{"compound": "NaBeP", "space_group": "P63/mmc", "method": "BEEF-vdW", "volume [Å³/atom]": 17.2}
{"compound": "ZrRu₂In", "space_group": "Fm3̄m, #225", "method": "DFT (LDA)", "volume [Å³/atom]": 16.1}
{"compound": "CdHg₂Zn₂Se₅", "space_group": "I4̄m2, #119", "system": "(001) biaxial strain, ε = +2%", "method": "vdW-DF-cx", "volume [Å³/atom]": 26.4}
{"compound": "ZrSe₅", "space_group": "Cmcm, #63", "system": "uniaxial [001] strain of -1.6%", "method": "HSE06+D3(BJ)", "volume [Å³/atom]": 24.3}
{"compound": "calcium telluride", "space_group": "P6₃/mmc, #194", "method": "r2SCAN+SOC", "volume [Å³/atom]": 32.8, "experiment": "CaTe (Fm-3m): volume 31.93 Å³/atom (diffraction)"}
{"compound": "germanium telluride", "space_group": "Cmc2₁, #36", "method": "DFT (LDA)", "remark": "doubtful: it relaxed to a cell whose proportions differ from the given one's by over 8%", "volume [Å³/atom]": 29.4, "experiment": "GeTe (Fm-3m): volume 26.81 Å³/atom (diffraction)"}
{"compound": "rhombohedral barium bismuthate", "system": "uniaxial [0001] strain of -0.8%", "method": "DFT-PBEsol", "volume [Å³/atom]": 16.3, "experiment": "unstrained BaBiO3 (R-3): volume 16.52 Å³/atom (diffraction)"}
{"compound": "mercury telluride", "space_group": "F4̄3m, #216", "method": "DFT-PBEsol", "volume [Å³/atom]": 34.8, "experiment": "volume 33.50 Å³/atom (diffraction)"}
{"compound": "Sr2PbO4-type cadmium stannate", "system": "(100) biaxial strain, ε = -1.2%", "method": "MACE-MPA-0 (machine-learned potential)", "volume [Å³/atom]": 13.0, "experiment": "unstrained Cd2SnO4 (Pbam): volume 12.51 Å³/atom (diffraction)"}
{"compound": "rock-salt BaO", "space_group": "Fm-3m", "system": "+0.8% uniaxial strain along [001]", "method": "SevenNet-0 (machine-learned potential)", "volume [Å³/atom]": 22.1}
{"compound": "In₄As₃Sb", "space_group": "Pmm2, #25", "method": "rVV10", "volume [Å³/atom]": 31.8}
{"compound": "In₃GaAs₂P₂", "space_group": "Pmm2, #25", "method": "rev-vdW-DF2", "volume [Å³/atom]": 26.4}
{"compound": "strontium zinc oxide", "space_group": "R3̄m, #166", "method": "PET-OMat-S (machine-learned potential)", "volume [Å³/atom]": 13.5, "experiment": "SrZnO2 (Pnma): volume 13.90 Å³/atom (diffraction)"}
{"compound": "BCl", "space_group": "P4₂/nmc, #137", "system": "under 1 GPa pressure", "method": "HSE06+D3", "volume [Å³/atom]": 21.0, "experiment": "BCl (P42/nmc) at ambient pressure: volume 22.29 Å³/atom (diffraction)"}
{"compound": "Na3Li3TePo2", "space_group": "Imm2", "system": "+2.25% uniaxial strain along [001]", "method": "DFT-PBEsol", "volume [Å³/atom]": 29.2}
{"compound": "Mg₃Hf₄Zr₂N₃", "space_group": "P1̄, #2", "method": "DFT-r2SCAN", "volume [Å³/atom]": 17.5}